DFT results

NbCu2Co [P4/mmm] / DFT (LDA) (remark: doubtful: it includes the strain energy of another functional's geometry) / formation energy from the elements 0.12 eV atom⁻¹
Ta4WMo3 [C2/m, no. 12] / EAM (force field) / compression modulus 223 GPa
Pb5Si4C3 [Pm], at 1 GPa / DFT-HSE06 / electronic DOS in a window of about ±0.4 eV centered on the Fermi energy 0.195 states/eV per atom
AgCu7 [R-3m, no. 166] / EAM (force field) / compression modulus 120 GPa
NbMoAuAl5 [Pmm2] / DFT-HSE06 / formation energy from the elements -0.42 eV atom⁻¹
AgCdGaTe2Se [Cc, no. 9], under biaxial strain of -1.5% in the (100) plane / DFT-HSE06 / theoretical lowest direct bandgap 1.005 eV / strain energy 3.813 meV atom⁻¹ / average in-plane stress (σxx + σyy)/2 (tensile > 0) -1.267 GPa
TiPtS2Se2 [P-3m1, no. 164] / r²SCAN+rVV10 / cell volume per atom 20.8 Å^3/atom
AgZn2GaSe4 [I-42m, no. 121] / PBEsol+D3(BJ) (remark: doubtful: it includes the strain energy of another functional's geometry) / formation energy from the elements -0.45 eV atom⁻¹
Cu4ZnAl [P-1, no. 2] / PET-OMat-S (machine-learned potential) / lowest zone-centre optic mode frequency (negative when imaginary) 80.19 cm⁻¹
RuSn2 [P4/mmm, no. 123] / OFR2 / cell volume per atom 20.3 Å^3/atom [experiment: RuSn2 (I4/mcm): volume = 19.37 Å³/atom (diffraction)]
Cd2SiO4 [I4/mmm] / RPA@r²SCAN (remark: doubtful: it includes the strain energy of another functional's geometry) / formation energy from the elements -1.84 eV atom⁻¹
Mo4Al3 [Fmmm, no. 69] / EAM (force field) (remark: doubtful: it relaxed to a cell whose proportions differ from the given one's by over 8%) / lowest zone-centre optic mode frequency (negative when imaginary) 28.09 cm⁻¹
ZnNbVO6 [Cm, no. 8] / M08-HX / theoretical band gap 7.37 eV
Sn4HfS4Se6 [P3m1, no. 156] / DFT-r2SCAN / orientationally averaged effective hole mass (harmonic average) 0.577 m_e
Ni4Cu3 [I4/mmm, no. 139] / DFT-HSE06 / electronic DOS in a window of about ±0.2 eV centered on the Fermi energy 0.370 states/eV per atom / spin polarisation near the Fermi level -46.69 % / largest local spin magnetic moment μ_spin 0.931 μ_B
SrLaO4 [Cm, no. 8] / DFT-HSE06 / theoretical band gap 0.00 eV
Rn [Im-3m, no. 229], pressure: 3 GPa / LDA+SOC / theoretical band gap 3.15 eV
Zr2Ta2NbFe [C2/m] / RPA@r²SCAN / formation energy from the elements -0.08 eV atom⁻¹
Ba2PtNiO6 [Fm-3m, no. 225] / DFT-PBEsol / spin polarisation near the Fermi level -71.88 %
AuCoO2 [P63/mmc, no. 194], uniaxial [0001] strain of -2.25% / DFT-HSE06 / cell volume per atom 10.8 Å^3/atom
LiClF6 [R-3, no. 148] / DFT-PBEsol / lowest photon energy hν with α ≥ 10 μm⁻¹ 3.135 eV / optical reflectance for 589 nm light 12.30 % / RI at 589 nm 2.080 / optical constant k at λ = 589 nm 0.000 / RI at 193 nm 3.122 / optical constant k at λ = 193 nm 1.115
C8H6Se2 [P21/c], at 4 GPa / DFT (LDA) (remark: doubtful) / electron band mass 1.27 m_e
SnSi4O9 [C2, no. 5] / DFT-HSE06 / theoretical lowest direct bandgap 4.567 eV / Voigt–Reuss–Hill shear modulus 72.29 GPa / VRH-averaged elastic modulus E 182.3 GPa / νH 0.261 / longitudinal acoustic velocity (polycrystalline average) 7.486 km s⁻¹ / polycrystalline transverse sound velocity 4.258 km s⁻¹
Cs2MoI3Br3 [P-3m1, no. 164], under biaxial strain of +1% in the (0001) plane / DFT-r2SCAN / electronic DOS in a window of about ±0.4 eV centered on the Fermi energy 0.486 states/eV per atom / spin polarisation near the Fermi level 76.46 % / largest local spin magnetic moment μ_spin 1.892 μ_B / strain energy 0.583 meV atom⁻¹ / average in-plane stress (σxx + σyy)/2 (tensile > 0) 0.301 GPa
Hf3TiS2Se6 [C2/m] / HSE06+D3(BJ) (remark: doubtful: it includes the strain energy of another functional's geometry) / formation energy from the elements -1.54 eV atom⁻¹
CSe2 [R-3c] / r²SCAN+rVV10 / formation energy from the elements 0.68 eV atom⁻¹
CsHgScF6 [P312, no. 149], with the lattice vectors of CsHgGaF6 / DFT-PBEsol / electron band mass 0.88 m_e
ScCoC2 [Amm2, no. 38] / WC / electronic DOS in a window of about ±0.2 eV centered on the Fermi energy 0.392 states/eV per atom
Sr6ZnGa [Cmmm, no. 65] / DFT-r2SCAN / electronic DOS in a window of about ±0.2 eV centered on the Fermi energy 0.800 states/eV per atom
RbKCu2C4 [P-4m2, no. 115], pressure: 4 GPa / DFT-PBEsol / cell volume per atom 19.2 Å^3/atom
YAgSTe [R-3m, no. 166] / rev-vdW-DF2 / orientationally averaged effective hole mass (harmonic average) 0.712 m_e
TaSi2 (tantalum disilicide) [Cmcm, no. 63] / DFT-r2SCAN / cell volume per atom 14.9 Å^3/atom [experiment: TaSi2 (P6422): volume = 14.47 Å³/atom (diffraction)]